Task: estimate the PET-MAD-S 1.6 (machine-learned potential) result for rhombohedral BaMgSe2 (space group R3m).
Answer: volume 28 Å³/atom

Task: estimate the r²SCAN result for monoclinic AgH3NI (space group P21/m).
Answer: low-frequency dielectric constant 7

Task: estimate the LDA result for rhombohedral Y3Se2SF3 (space group R32).
Answer: me* 0.27 mₑ

Task: estimate the SevenNet-l3i5 (machine-learned potential) result for trigonal Li6OTe2 (space group P-3m1).
Answer: frequency of the lowest Γ-point optical mode (negative values denote imaginary frequencies) 75.16 1/cm

Task: estimate the r²SCAN result for Ti3AlB (space group Pm-3m).
Answer: frequency of the lowest Γ-point optical mode (negative values denote imaginary frequencies) 208.1 1/cm

Q: What does HSE06 give for TaNb2N3 (space group P4/mmm) (remark: doubtful: the cell and its end members may not have kept one structure)?
A: The mixing enthalpy with respect to Pm-3m NbN and Pm-3m TaN is -8.546 meV per atom.

Experiment gives unstrained CuCNS (P63mc) a band gap of 3.6 eV.
Q: What does DD-r2SCANH give for β-CuCNS (space group P63mc) (shear strain of +3.6% between the [0001] and [1-100] directions)?
A: The calculated E_gap is 3.8 eV.

Task: estimate the B3LYP+SOC result for rhombohedral Na2BaSnCl6 (space group R3).
Answer: C33 21.00 GPa, C44 8.80 GPa, Poisson's ratio (Voigt–Reuss–Hill average) 0.311, speed of sound (longitudinal, polycrystalline) 3.109 km s⁻¹, transverse elastic wave velocity in the polycrystal 1.627 km s⁻¹ and ΘD (elastic) 172.2 K

Task: estimate the r²SCAN result for rhombohedral ordered InAs0.4Sb0.6 (space group R3m) (+1.5% (11-20) biaxial strain).
Answer: frequency of the lowest Γ-point optical mode (negative values denote imaginary frequencies) 27.20 1/cm

Q: What does HSE06 give for orthorhombic Hf2TaNbGe2 (space group Immm)?
A: The frequency of the lowest Γ-point optical mode (negative values denote imaginary frequencies) is 94.91 1/cm.

Task: estimate the PBEsol result for cubic Cs3NaS (space group Pm-3m) (remark: doubtful: the gap is so narrow that the bands may be inverted).
Answer: me* 0.27 mₑ

Q: What does PBEsol give for tetragonal Cs2SrMnI5Br (space group I4mm)?
A: The direction-averaged hole mass mh (harmonic mean) is 0.752 mₑ, the largest normal-mode wavenumber at the simulation cell's Brillouin-zone center is 165.1 1/cm and the highest spin magnetic moment among all atomic sites is 4.401 Bohr magnetons.

Task: estimate the PET-OMAD-S (machine-learned potential) result for Ba2Al3GaTe8 (space group P-42m).
Answer: bulk modulus B0 24 GPa

In experiments on unstrained FeCo2Ge (Fm-3m), the saturation moment per atom is 1.39 μB (at 4.2 or 5 K).
Task: estimate the WC result for full-Heusler FeCo2Ge (-1.2% [110] uniaxial strain).
Answer: magnetic moment 1.4 μB/atom

Q: What does HSE06 give for tetragonal ZrVGe (space group I4/mmm)?
A: The density of states within about 0.4 eV of the Fermi energy is 0.399 states/eV per atom.

Q: What does r²SCAN give for trigonal CdIr2Sn2 (space group P-3m1)?
A: The volume is 19 Å³/atom.